Crystal  Symmetry  System  Method  Remark  Result  measured
wurtzite MgTe  -  (0001)-plane biaxial strain: +1.5%  WC  -  frequency of the lowest Γ-point optical mode (negative values denote imaginary frequencies) 37.71 cm⁻¹  -
ordered Hg0.25Mg0.75O  No. 115  -  r2SCAN-L  -  cell volume per atom 13.2 Å³/atom  -
Cs3SO4F  No. 215  -  DFT (PBEsol)  doubtful  direction-averaged hole mass m_h (harmonic mean) 2.565 m₀  -
AgP2  No. 14  -  DFT (PBEsol)  -  ΔE_f -0.04 eV per atom  formation enthalpy -43.3 kJ/mol (298.15 K)
Pt4Pd3In  No. 139  lattice fixed to that of Pt4Pd3Al  hybrid DFT (HSE06)  -  computed band gap 0.00 eV  -
Ca2MgS3  P-3m1  -  vdW-DF3-opt2  -  ΔE_f -2.11 eV per atom  -
GaAlPSb  No. 24  -  hybrid DFT (HSE06)  without LO-TO splitting  highest Γ-point phonon frequency 388 cm⁻¹  -
Mg6SiAl  No. 123  -  DFT (r2SCAN)  -  computed band gap 0.00 eV  -
LiCa2La3Co3Cu3  No. 5  -  hybrid DFT (HSE06)  doubtful: this method may have relaxed the cell to another structure than the given one  ΔE_f 0.21 eV per atom  -
Pt5Pb  No. 65  lattice fixed to that of Pt5Ga  DFT (r2SCAN)  -  average distance from each atom to its closest neighbor 2.741 Å; average nearest-neighbor distance at the 12-coordinate Pb site 2.782 Å  -
NiPtAu8  No. 83  -  MACE-MPA-0 (machine-learned potential)  -  transverse sound velocity v_t of the polycrystalline aggregate 1.260 km s⁻¹; Θ_D (elastic) 165.2 K  -
ScNbO4  No. 12  -  evGW0@r2SCAN  -  computed band gap 5.54 eV  ScNbO4 (monoclinic wolframite-type, P2/c): band gap 4.8 eV (powder, UV-vis diffuse reflectance)
zinc-blende ZnSe  F-43m  -3% uniaxial strain along [001]  r2SCAN+D3(BJ)-ATM  without LO-TO splitting  highest Γ-point phonon frequency 212 cm⁻¹  unstrained ZnSe (zinc blende, F-43m): highest zone-centre phonon 205 cm⁻¹ (powder, 300 K, Raman scattering)
In2Ga2S3Se  No. 8  (100)-plane biaxial strain: +1%  rVV10  -  strain energy 1.419 meV per atom; average in-plane stress (tensile positive) 0.867 GPa  -
Sc6InGaN8  No. 160  -  DFT (PBEsol)  -  Θ_D (elastic) 731.2 K  -
AlClBr2  P1  -  r2SCAN+D3(BJ)  -  volumetric mass density 3.595 g/cm³; average distance from each atom to its closest neighbor 2.411 Å; lattice constant a 6.146 Å; unit cell dimension b 6.223 Å; c lattice constant 6.505 Å; average nearest-neighbor distance at the 6-coordinate Al site 2.441 Å  -